DFT results

Task: estimate the PET-OMat-S (machine-learned potential) result for Sn2Ge5Si [P3m1] (+0.75% uniaxial strain along [0001]).
Answer: volume 27 A^3/atom

Task: estimate the PBE result for trigonal AlSc5N6 [P31m].
Answer: C13 102.6 GPa, C33 247.6 GPa, C44 128.5 GPa, ν (Hill average) 0.312, speed of sound (longitudinal, polycrystalline) 8.402 km/s and polycrystalline transverse sound velocity 4.392 km/s

Task: estimate the LDA result for trigonal potassium diiodoargentate [P-3m1].
Answer: volume 32 A^3/atom

Task: estimate the mBJ result for SrTi2GeO6 [P4/mmm] (at 4 GPa) (remark: doubtful).
Answer: average electron effective mass 0.74 mₑ

Q: What does WC give for monoclinic In4Ag [C2/m]?
A: The DOS near EF (about ±0.2 eV) is 0.395 states/eV per atom.

Task: estimate the PBE result for trigonal EuBaSi4 [P-3m1].
Answer: net magnetization 1.1 μ_B/atom

Task: estimate the PBE+U result for Ag2Cr3TaO8 [P63mc].
Answer: net magnetization 0.6 μ_B/atom

Task: estimate the LDA result for V [Im-3m].
Answer: DOS near EF (about ±0.2 eV) 1.653 states/eV per atom, ⟨vF⟩ 4.256 10⁵ m/s, isotropic shear modulus μ (Hill approximation) 25.59 GPa, Hill-averaged Young's modulus 73.75 GPa, C11 316.8 GPa and C12 153.9 GPa
Experiment gives it a shear modulus of 46.4 GPa, a Young's modulus of 128 GPa (bcc), a C11 of 229 GPa (bcc) and a C12 of 120 GPa (298 K, ultrasonic pulse superposition).